| Formula | Space group | Method | E$_{f}$ [eV/atom] | measured |
|---|---|---|---|---|
| D022 Al$_{3}$Ta | - | PBE0 | -0.44 | formation enthalpy = -26.1 kcal/mol (298 K) |
| Nb5Ga3 | I4/mcm | hybrid DFT (HSE06) | -0.44 | formation enthalpy = -212 kJ/mol (give or take 0.018, by direct synthesis calorimetry) |
| orthorhombic PtSi | Pnma | AM05 | -0.75 | formation enthalpy = -120 kJ/mol (298.15 K) |
| ZnYCsSe$_{3}$ | Cmcm | DFT-PBEsol | -1.43 | - |